Li₂Mg(CO₃)₂·2H₂O (space group P2₁/c) was studied in r²SCAN+rVV10, where its enthalpy of formation equals -1.74 eV atom⁻¹.
Within hybrid DFT (HSE06), Li2BaTiSe4 (space group I-42m) is found to have a theoretical Eg (direct) of 2.53 eV and a theoretical E_gap with SO coupling of 2.51 eV.
Ce(CO₃)(OH)₂ (space group P2₁) was studied in r²SCAN+rVV10, where its enthalpy of formation equals -2.04 eV atom⁻¹.
Within DFT (r2SCAN), a (110)-oriented Ta₃₅WN₁₈ surface (space group P1) is found to have a γ_surf of 2.98 J/m2.
Within hybrid DFT (HSE06), cubic BaZrO₃ (space group Pm3̄m) is found to have a theoretical energy gap of 4.72 eV. As measured, BaZrO3 (Pm-3m) has a band gap of 4.8 eV (cubic perovskite, powder, UV-visible spectroscopy).
Within DFT (r2SCAN), Hf₂CoBi (space group P4/nmm) is found to have a shear modulus μ of 24 GPa and an E of 60 GPa.
Sc₃ZrC₂NH₂ (space group R3m) was studied in DFT (r2SCAN), where its enthalpy of formation equals -1.09 eV atom⁻¹.
PbCd15Ge16N32 (space group P1) was studied in r²SCANh, where its net magnetization equals 0.00 μB per atom.
Within r²SCAN+rVV10, Ag₂Ga₂SeS₃ (space group C2) is found to have a net magnetization of 0.00 μB per atom.
Within DFT (r2SCAN), LaPt₄Hg (space group P6₃mc) is found to have a shear modulus μ of 34 GPa and an E of 94 GPa.
a (310)-oriented CuMg₄O₅ surface (space group C2/m) was studied in r²SCAN+U (remark: perhaps lowered by a distortion), where its γ_surf equals 1.65 J/m2.
Within r²SCAN+U, the (-121) surface of Cu3Be4Al5O16 (space group P-1) is found to have an E_vac − E_VBM of 6.88 eV.
Within r²SCAN+rVV10, LaBiOS2 (space group P4/nmm) is found to have a mean atomic volume of 22.7 Å3/atom.
Sc2Ir3Al9 (space group Cmcm) was studied in DFT (r2SCAN), where its bulk modulus K equals 145 GPa.
Within DFT (r2SCAN), a (100)-oriented Ni₈H₇ surface (space group Fm3̄m) is found to have an adsorption energy of intact H₂ (r²SCAN) of -0.47 eV.
a (321)-oriented Mo₄NiGe₃ surface (space group I4/mcm) (spin-restricted) was studied in DFT (r2SCAN), where its vacuum work function equals 4.64 eV.
a (301̄)-oriented NdTm₃S₆ surface (space group P2₁/m) was studied in DFT (r2SCAN) (remark: 4f levels left out), where its E_vac − E_VBM equals 6.33 eV.
Within r²SCAN+U, TiVSbO₆ (space group P4̄2₁m) is found to have a bulk modulus K of 220 GPa.
a (110)-oriented zinc blende BP surface (space group F4̄3m) was studied in the study of adsorption in HSE06 (starting from r²SCAN's structures), where its adsorption energy E_ads of H at the HSE06 level equals -0.31 eV.
Within DFT (r2SCAN), ZrRh2Pd2 (space group Cmmm) is found to have a net magnetization of 0.00 μB per atom.
Within DFT (r2SCAN), Sc2ZrTaOs4 (space group P4/mmm) is found to have a density ρ of 14.12 g/cm^3, an energy relative to competing phases of -6 meV per atom, an energy of cohesion of 7.36 eV atom⁻¹ and a DOS at EF of 0.25 per eV per atom.
Within DFT (r2SCAN), HfGeAs (space group P4/nmm) is found to have a shear modulus μ of 72 GPa and an E of 181 GPa.
Within DFT (r2SCAN), chalcopyrite BeGeN₂ is found to have a net magnetization of 0.00 μB per atom.
LaBeGe (space group P6₃/mmc) was studied in DFT (r2SCAN), where its bulk modulus K equals 82 GPa.